trigonal bismuth tin telluride Bi₆Sn₄Te₅ (space group P-3m1) was studied in r2SCAN+rVV10, where its incompressibility equals 36 GPa.
B-phase vanadium(IV) oxide was studied in r2SCAN, where its incompressibility equals 171 GPa. When VO2 (C2/m) is measured, the bulk modulus is 129.1 GPa (nanostructure, X-ray diffraction in a diamond anvil cell).
Within r2SCAN, orthorhombic intermetallic MgAg₃ (space group Pmmn) is found to have an incompressibility of 89 GPa.
Within r2SCAN, orthorhombic cadmium zinc arsenide CdZnAs₂ (space group Pca2₁) is found to have an incompressibility of 55 GPa.
Within r2SCAN, orthorhombic zinc platinum hafnium oxide Zn₂Pt₂HfO₈ (space group Pnnm) is found to have an incompressibility of 194 GPa.
Within r2SCAN, orthorhombic lanthanum hafnium tantalum oxide LaHfTaO₆ (space group Pna2₁) is found to have an incompressibility of 171 GPa.
monoclinic platinum gallium oxide Pt₂Ga₂O₇ (space group P2/m) was studied in r2SCAN, where its incompressibility equals 197 GPa.
Within r2SCAN, tetragonal intermetallic ZrTiIr₄Zn₂ (space group P4/mmm) is found to have an incompressibility of 233 GPa.